Benchmark for Ti9Fe2Ru18B8 (P4/mbm)

### Volume
| source | value | notes |
|---|---|---|
| DFT (r2SCAN) | 12.35 Å³/atom | calculated |
| measured | 12.32 Å³/atom | 293 K, diffraction |